PBEsol gives lautite (CuAsS) (Pnma) (remark: without LO-TO splitting) a highest optical phonon frequency at Γ of 364 cm^-1.
HISS gives AlB2-type calcium disilicide (P6/mmm) (at 5 GPa) a calculated bandgap of 0.0 eV. In the lab, CaSi2 (6-layer polytype, R-3m) at ambient pressure shows a band gap of 0 eV (metallic, no gap).
HSE06 gives tetragonal sodium zinc arsenate (NaZnAsO₄) (I4̄) (-1% uniaxial strain along [100]) a calculated bandgap of 5.0 eV.
SevenNet-0 (machine-learned potential) predicts that tetragonal InTiPt₆ (P4/mmm) (remark: without LO-TO splitting) has a highest optical phonon frequency at Γ of 181 cm^-1.
AM05 gives tetragonal ScAlN₂ (P4̄m2) (+2% biaxial strain in the (110) plane) a strain energy per atom of 4.100 meV/atom and an avg. in-plane stress (+ = tension) of 2.638 GPa.
PET-OMat-S+D3(BJ) (machine-learned potential) predicts that trigonal Ga₃Al₃TeSe₂S₃ (P31m) (-2% biaxial strain in the (0001) plane) has a strain energy per atom of 7.331 meV/atom and an avg. in-plane stress (+ = tension) of -2.527 GPa.
PBEsol gives trigonal AgSnGaF₆ (P3) (-3% biaxial strain in the (0001) plane) a strain energy per atom of 7.568 meV/atom and an avg. in-plane stress (+ = tension) of -3.024 GPa.
PET-OMAD-S (machine-learned potential) predicts that tetragonal Hf₄PtPd (P4/mmm) (+1.2% uniaxial strain along [001]) has an average volume per atom of 19 Å³/atom.
PET-OMat-S (machine-learned potential) predicts that tetragonal VZn₂Ga (P4/mmm) has a compression modulus of 113 GPa.
EAM (force field) predicts that monoclinic Au₃CuAg₂ (C2/m) (+3% uniaxial strain along [010], other dimensions held) has a strain energy per atom of 7.527 meV/atom and a stress along the uniaxial loading direction (positive for tension) of 4.814 GPa.
optPBE-vdW predicts that trigonal Ru₂Al₃ (P3̄m1) has a near-Fermi-level density of states (DOS, window half-width ≈ 0.2 eV) of 0.396 states/eV per atom.
r2SCAN+SOC gives trigonal RbLiCdF₆ (P312) an average volume per atom of 17 Å³/atom.